Simulation summary

At the DFT (r2SCAN) level, La12Rh6Bi [Im-3, No. 204] shows an E_form of -0.69 eV/atom.

According to r2SCAN+U, bismuth chromite [R3c, No. 161] has an E_form of -1.85 eV/atom.

At the r2SCAN0 level, NaHoF4 [I4/mcm] shows an E_form of -4.12 eV/atom. Experimentally, NaHoF4 (alloy, P-6) has a formation enthalpy of -2308 kJ/mol (298 K, oxide melt solution calorimetry).

According to DFT (r2SCAN), NdWN3 [Pna21, No. 33] has an E_form of -1.16 eV/atom.

At the DFT (r2SCAN) level, TaWB2 [Amm2, No. 38] shows an E_form of -0.64 eV/atom.

According to r2SCAN+rVV10, InGa3S4 [Pnma] has an E_form of -0.74 eV/atom.

According to r2SCAN+U, BaCu2O4 [Pnma] has an E_form of -1.39 eV/atom.

At the r2SCAN+U level, Mn2Mo3O8 [P63mc] shows an E_form of -1.96 eV/atom.

According to DFT (r2SCAN), LiHf3B8 [P6/mmm] has an E_form of -0.81 eV/atom.

According to hybrid DFT (HSE06), CdSbP [P41212, No. 92] has an E_form of -0.07 eV/atom.

At the r2SCAN+U+rVV10 level, vanadium pentoxide [P4/n, No. 85] shows an E_form of -2.27 eV/atom. Measurements on V2O5 (Pmmn) find a formation enthalpy of -1551.3 kJ/mol (298 K).

At the DFT (r2SCAN) level, GeTa2O6 [C2/c] shows an E_form of -2.69 eV/atom.

At the DFT (r2SCAN) level, Zr3TeSe2 [P-62m, No. 189] shows an E_form of -1.36 eV/atom.

At the DFT (r2SCAN) level, Ba6PtGeBi [P-6, No. 174] shows an E_form of -0.70 eV/atom.

According to DFT (r2SCAN), ScIr(BO3)2 [R-3] has an E_form of -2.42 eV/atom.

According to DFT (r2SCAN), Ti11Fe25Ge12 [P4/mmm] has an E_form of -0.25 eV/atom.